Calculated properties

Crystal, Space group, Case, Method, Result, expt.
MgNi2H3, I4/mmm, -, r2SCAN, H s component of N(EF) 0.031 per eV per atom of any kind, -
CsCuAcTe3, C2/m, -, "the learned potential PET-MAD, at its own relaxed structure and not DFT's", "volume V after geometry optimisation with a machine-learned force field 37.14 A^3/atom; E_f (MLIP energies, MLIP-relaxed geometries) -1.146 eV per atom; ΔE_MLIP vs. competing phases (all phases MLIP-relaxed) 58 meV atom⁻¹", -
Ca3Ru2Tc2O12, P1, -, r2SCAN, ΔEf -2.05 eV per atom, -
LuOBr, Pmmn, -, r2SCAN, ΔEf -3.12 eV per atom, -
RbSn2Cl5, I4/mcm, -, HSEsol, computed electronic band gap 3.72 eV, -
Mn4PdPt, P4/mmm, -, r2SCAN, ΔEf -0.44 eV per atom, -
Li3TaS4, Pmn2_1, -, HSE06, "computed smallest direct band-gap energy Eg,dir 2.82 eV", -
Co8O2(AsO6)(AsO4)2, P-1, -, r²SCAN+U, ρ_calc 5.43 g/cc; E_hull (compound itself excluded from the hull) 50 meV atom⁻¹, "Co8O2(AsO6)(AsO4)2 (cobalt aerugite, R-3m): density = 5.32 g/cm³ (single crystal, X-ray density)"
Cs2SrF4, Cmce, -, PBEsol, net spin moment 0.00 μ_B/atom, -
LiAc2FeO6, Fm-3m, -, r²SCAN+U, "computed smallest direct band-gap energy Eg,dir 1.70 eV", -
CsFeO2, I-42d, transition: Néel, "PBE force theorem, mean field", mean-field T_N from force-theorem exchange parameters 2422 K, -
TlScSnS3, P3m1, -, r2SCAN, net spin moment 0.00 μ_B/atom, -
La2CBr2, P-3m1, -, r²SCAN+rVV10, net spin moment 0.00 μ_B/atom, -
Mn2O3, Immm, -, r2SCAN, compression modulus 168 GPa, "Mn2O3 (Ia-3): bulk modulus = 169.1 GPa (powder, synchrotron X-ray diffraction in a diamond anvil cell)"
CsPb2F5, I-4m2, -, PBE0, "computed smallest direct band-gap energy Eg,dir 5.77 eV; ρ_calc 5.99 g/cc; E_hull (compound itself excluded from the hull) 67 meV atom⁻¹", -
Rb3NiO3, Amm2, -, r2SCAN, volume 20.8 A^3/atom, -